- ordered W0.5Mo0.5 (R-3m, no. 166), using the NbMo cell parameters: PBEsol electronic DOS in a window of about ±0.2 eV centered on the Fermi energy 0.751 states/eV per atom, ⟨v_F⟩ 7.024 10⁵ m/s
- GeIr2Si2 (I4/mmm, no. 139), +2.25% (001) biaxial strain, out-of-plane dimension fixed: PBEsol mean NN distance 2.538 Å, min. Ge–1NN distance 3.162 Å, longest Ge–X distance (X = first-shell neighbor) 3.174 Å
- BaS2 (C2/c), +6.75% shear strain between [100] and [010]: PBE (remark: without LO-TO splitting) ω_max(Γ) 457 cm⁻¹ [lab value: BaS2 (C2/c): highest zone-centre phonon = 474 cm⁻¹ (nanostructure, Raman)]
- ZrPtS4 (C2/m): LDA (VWN) computed electronic band gap 0.30 eV
- BiSbSe3 (R3m, no. 160): PBE+D3 B_0 34 GPa
- Hf2GeSiO8 (I-4), -3% biaxial strain in the (110) plane: MACE-MPA-0 (machine-learned potential) volume 9.9 Å³ per atom
- ordered FeGe0.25Si0.75 (R3, no. 146): PET-OMat-S (machine-learned potential) (remark: without LO-TO splitting) ω_max(Γ) 448 cm⁻¹
- TiTaN2 (R-3m): PBEsol electronic DOS in a window of about ±0.2 eV centered on the Fermi energy 0.412 states/eV per atom, ⟨v_F⟩ 8.391 10⁵ m/s
- O5TaV (P21/m, no. 11), (010)-plane biaxial strain: +3%: PBEsol (remark: doubtful) conduction-band effective mass 3.41 mₑ
- CaO6PbTi2 (Pmm2, no. 25): PBEsol calculated density 5.805 g cm⁻³, mean NN distance 1.965 Å, lattice parameter along the a axis 3.763 Å, b-axis lattice constant 7.597 Å, c 4.392 Å, mean distance between the titanium site and the 6 closest atoms 2.031 Å
- 2H ε-GaSe: PBE+D3(BJ) computed E_g (direct) 0.772 eV [lab value: smallest direct gap = 2.13 eV (10 K, quoted from Cingolani 1988)]
- hexagonal BN, +3% (0001) biaxial strain, out-of-plane dimension fixed: HSE06@PBE computed electronic band gap 4.54 eV [lab value: unstrained BN (hexagonal, P63/mmc): band gap = 5.9 eV (direct)]
- InAlO3 (P63/mmc), +1% biaxial strain in the (0001) plane, other dimensions held: PBEsol static dielectric constant κ 10.8
- rock-salt KCl (Fm-3m): PBEsol computed electronic band gap 5.13 eV [lab value: band gap = 8.5 eV (NaCl structure, approximate value)]
- KLaO6Ti2 (Amm2, no. 38): HSE06 computed E_g (direct) 3.591 eV
- O3SnZn (R32, no. 155): PBEsol orientationally averaged effective hole mass (harmonic average) 1.607 mₑ
- SSeW (Cm, no. 8), (100)-plane biaxial strain: +0.8%: PBE+D3(BJ) longest W–X distance (X = first-shell neighbor) 2.544 Å, ε_⊥ (normal to the (100) plane) -0.289 %
- MoSi6W2 (C222, no. 21), -3.6% (010) biaxial strain, out-of-plane dimension fixed: LDA computed electronic band gap 0.00 eV
- cubic CoLaO3, pressurized to 5 GPa: PBEsol (remark: doubtful) net magnetic moment μ 0.30 Bohr magnetons per atom [lab value: CoLaO3 (phase not stated): saturation moment per atom = 0.14 μB (epitaxial film under tensile strain)]
- A15 Nb3Si: PBEsol calculated density 7.860 g cm⁻³, mean NN distance 2.605 Å, lattice parameter along the a axis 5.061 Å, mean distance between the niobium site and the 14 closest atoms 2.941 Å [lab value: a = 5.091 Å (A15); Nb3Si (Ti3P type, P42/n): density = 7.52 g/cm³ (from lattice parameters)]
- Se4VZr (Pc, no. 7): HSEsol maximum site-projected spin moment 1.748 μB
- O5Ta2 (Cmmm, no. 65), -2% uniaxial strain parallel to [010]: PBE lattice parameter along the a axis 3.910 Å, b-axis lattice constant 12.88 Å, c 3.886 Å, calculated density 7.500 g cm⁻³, mean NN distance 1.942 Å, min. Ta–1NN distance 1.897 Å [lab value: unstrained O5Ta2 (rhombic): density = 8.2 g/cm³]
- monoclinic wolframite NbO4Sc: PBEsol calculated density 4.854 g cm⁻³, mean NN distance 1.940 Å, lattice parameter along the a axis 4.808 Å, b-axis lattice constant 5.665 Å, c 5.072 Å, conventional-cell β 91.10 °
- BaPbHf2O6 (P4/mmm), at 7.5 GPa: PBEsol lattice parameter along the a axis 4.084 Å, c 8.165 Å, calculated density 9.723 g cm⁻³, mean NN distance 2.207 Å, min. Pb–1NN distance 2.884 Å, longest Pb–X distance (X = first-shell neighbor) 2.888 Å